{"formula": "monoclinic Ga5AlP4As2", "sg": "Cm", "case": "biaxial ε_∥ = -4.5%, (100) plane", "xc": "GFN1-xTB (tight binding)", "V/N [Å³ per atom]": 21.5}
{"formula": "LaTiSi", "sg": "I41md", "xc": "PBE", "E_f [eV atom⁻¹]": -0.27}
{"formula": "tetragonal yttrium aluminum indium nitride YAl2InN4", "sg": "I-4m2", "xc": "PET-MAD-S 1.6 (machine-learned potential)", "remark": "without LO-TO splitting", "top zone-centre optical mode [cm^-1]": 661}
{"formula": "15R-SiC", "xc": "HSEsol", "theoretical bandgap energy [eV]": 2.84, "experiment": "band gap = 3.0 eV (15R, indirect)"}
{"formula": "tetragonal GaBP2", "sg": "P-4m2", "xc": "PBEsol", "volumetric mass density [g/cc]": 3.825, "mean nearest-neighbour distance [angstrom]": 2.103, "unit cell dimension a [angstrom]": 3.472, "c-axis lattice parameter [angstrom]": 5.132, "mean Ga-site bond distance (CN = 4) [angstrom]": 2.290}
{"formula": "cubic yttrium indium oxide Y3InO", "sg": "Pm-3m", "xc": "PBEsol", "Hill-averaged Poisson ratio": 0.253, "polycrystalline P-wave velocity [km s⁻¹]": 5.053, "transverse wave speed c_T in a polycrystalline solid [km s⁻¹]": 2.904, "θ_D^el [K]": 348.0}
{"formula": "sphalerite-type CdTe", "case": "under uniaxial strain of -1% in the [111] direction", "xc": "PBE", "lowest zone-center optical phonon frequency (negative if imaginary) [cm^-1]": 130.9}
{"formula": "orthorhombic ordered TiSi0.5Ge0.5", "sg": "Pmmm", "xc": "r2SCAN", "density of states within about 0.2 eV of the Fermi energy [states/eV per atom]": 0.533, "average Fermi velocity [10⁵ m/s]": 3.990}
{"formula": "orthorhombic NbVAsP", "sg": "Imm2", "xc": "vdW-DF-cx", "remark": "doubtful: it includes the strain energy of another functional's geometry", "E_f [eV atom⁻¹]": -0.71}
{"formula": "cubic intermetallic NbW3", "sg": "Pm-3m", "case": "in the unit cell of NbZn3", "xc": "LDA", "density of states within about 0.2 eV of the Fermi energy [states/eV per atom]": 1.232, "average Fermi velocity [10⁵ m/s]": 4.246}
{"formula": "cubic intermetallic ZrNi4Zn", "sg": "F-43m", "xc": "PBEsol", "unit cell dimension a [angstrom]": 6.681, "volumetric mass density [g/cc]": 8.717, "mean nearest-neighbour distance [angstrom]": 2.488, "shortest Zr–neighbor distance in the first coordination shell [angstrom]": 2.771, "maximum first-shell bond length around zirconium [angstrom]": 2.893, "experiment": "a = 6.792 Å (powder, X-ray diffraction)"}
{"formula": "hexagonal Ti3Pt3GeSi2", "sg": "P-62m", "case": "biaxial ε_∥ = +1%, (0001) plane", "xc": "PBEsol", "strain energy [meV per atom]": 2.606, "mean in-plane stress σ_∥ (positive = tensile) [GPa]": 2.970}
{"formula": "tetragonal intermetallic Fe2Pd3Ag3", "sg": "P4mm", "xc": "PBE", "volumetric mass density [g/cc]": 9.981, "mean nearest-neighbour distance [angstrom]": 2.736, "unit cell dimension a [angstrom]": 3.993, "c-axis lattice parameter [angstrom]": 7.874, "Pd-site bond distance averaged over the first neighbor shell [angstrom]": 2.761}
{"formula": "211 MAX phase Nb2CAl", "xc": "PBEsol", "E_f [eV atom⁻¹]": -0.59}
{"formula": "orthorhombic ordered Cd0.5Zn0.5Te", "sg": "Pmm2", "xc": "PBE", "V/N [Å³ per atom]": 32.8}
{"formula": "monoclinic hafnium titanium vanadium silicide HfTi2VSi8", "sg": "Pm", "xc": "PBEsol", "density of states within about 0.4 eV of the Fermi energy [states/eV per atom]": 0.414}
{"formula": "cubic ordered Cd0.75Zn0.25Se", "sg": "P-43m", "xc": "LDA", "modulus of rigidity (Hill average) [GPa]": 17.55, "Young's modulus E in the Hill approximation [GPa]": 48.20, "elastic stiffness constant C11 [GPa]": 77.38, "elastic stiffness constant C12 [GPa]": 56.65, "elastic stiffness constant C44 [GPa]": 24.96}
{"formula": "tetragonal cobalt nickel silicide Co2Ni3Si10", "sg": "I4/mmm", "case": "biaxial ε_∥ = -0.75%, (001) plane", "xc": "PBEsol", "V/N [Å³ per atom]": 12.6}
{"formula": "Nb2S5", "sg": "I4/mmm", "case": "at 2 GPa", "xc": "GFN1-xTB (tight binding)", "density of states within about 0.2 eV of the Fermi energy [states/eV per atom]": 0.658}
{"formula": "HfZrS4", "sg": "P-4m2", "case": "on the lattice of HfVS4", "xc": "PBEsol", "mean nearest-neighbour distance [angstrom]": 2.472, "mean Zr-site bond distance (CN = 8) [angstrom]": 2.609}
{"formula": "RuNiAl2", "sg": "P4/mmm", "case": "-0.8% biaxial strain in the (001) plane", "xc": "MACE-MPA-0 (machine-learned potential)", "strain energy [meV per atom]": 1.939, "mean in-plane stress σ_∥ (positive = tensile) [GPa]": -3.021}
{"formula": "tetragonal cesium aluminum hydride CsAlH4", "sg": "I-4m2", "xc": "HSE06@PBE", "theoretical direct gap E_g,dir [eV]": 5.594}
{"formula": "rhombohedral ordered CdSe0.5Te0.5", "sg": "R3m", "xc": "r2SCAN", "remark": "doubtful: it includes the strain energy of another functional's geometry", "E_f [eV atom⁻¹]": -0.64}
{"formula": "Mg2Pb3As3", "sg": "P4mm", "xc": "PBEsol", "remark": "doubtful", "c-axis lattice parameter [angstrom]": 7.531}